r2SCAN+U+rVV10 predicts that HfMoI2Br5 (Pc) has an average volume per atom of 36.5 Å^3/atom.
r2SCAN+rVV10 predicts that Bi1 Mn1 N1 Th1 (P4/nmm) has a ρ_calc of 9.70 g/cm3 and a cohesive energy per atom of 5.43 eV per atom.
r2SCAN+rVV10 predicts that Pb3 Pt1 Rb1 (P63/mmc) has a shear elastic modulus of 8 GPa and a modulus of elasticity of 21 GPa.
r2SCAN gives Li1 O6 Rb1 Sb2 (P-31m) a ΔHf of -1.81 eV per atom.
As measured, BaRuO3 (R-3m) has a volume of 13.78 Å³/atom (diffraction). r2SCAN predicts that 4H-BaRuO3 (P63/mmc) has an average volume per atom of 13.7 Å^3/atom.
PBE predicts that SrZnB2O5 (Pc) has a ρ_calc of 3.59 g/cm3, an E_hull (compound itself excluded from the hull) of 42 meV per atom and a cohesive energy per atom of 5.81 eV per atom.
r2SCAN predicts that Au2 Ga2 K1 (Pmmn) has a ρ_calc of 8.53 g/cm3, an E_hull (compound itself excluded from the hull) of 21 meV per atom, a cohesive energy per atom of 2.99 eV per atom and a DOS at EF of 0.32 per eV per atom.
PBE0 gives O2 S1 Tb2 (P-3m1) (remark: 4f levels left out) a PBE0 band gap of 4.77 eV.
PBE predicts that As1 N1 Ta2 Ti1 (Cmcm) has a ΔHf of -0.85 eV per atom.
r2SCAN gives NaLiBa2 (Pm-3m) a ρ_calc of 2.62 g/cm3, an E_hull (compound itself excluded from the hull) of 29 meV per atom, a cohesive energy per atom of 1.67 eV per atom and a DOS at EF of 1.42 per eV per atom.
r2SCAN gives Be2 Cu1 Eu3 Ge3 (P-6m2) a compression modulus of 65 GPa.
r2SCAN predicts that Al2 Mg1 N4 Si1 (Pc) has a ΔHf of -1.47 eV per atom.